Calculated properties

When InGa3B4O12 [R32] is calculated with MACE-MPA-0+D3(BJ) (machine-learned potential), the volume is 9.6 Å³/atom.
When ilmenite cadmium metastannate [R-3] (+3% equibiaxial strain in (10-10)) is calculated with MACE-MPA-0+D3(BJ) (machine-learned potential), the volume is 13.7 Å³/atom.
We ran MACE-MPA-0 (machine-learned potential) on HfZr2MoC2N2 [Cm] (+2.25% biaxial strain in the (001) plane) and found that its volume is 12.5 Å³/atom.
When ScCuSTe [Pmm2] (uniaxial strain ∥ [001]: -1%) is calculated with PET-OMat-S (machine-learned potential), the volume is 22.0 Å³/atom.
As measured, Na2CO3 (C2/m) has a volume of 11.39 Å³/atom (110 K, diffraction). When Na2CO3 [C2/m] is calculated with MACE-MPA-0 (machine-learned potential), the volume is 12.2 Å³/atom.
We ran DFT (PBE) on HfTiNi2Sn2 [Pmn21] (+3% biaxial strain in the (100) plane) and found that its volume is 19.1 Å³/atom.
We ran PET-OMAD-S+D3(BJ) (machine-learned potential) on InSc3O6 [R3] (+2% biaxial strain in the (0001) plane) and found that its volume is 11.9 Å³/atom.
Measurements on MoAlB (Cmcm) at ambient pressure find a volume of 11.61 Å³/atom (diffraction). When MoAlB MAB phase [Cmcm] (at 5 GPa) is calculated with SevenNet-l3i5 (machine-learned potential), the volume is 11.5 Å³/atom.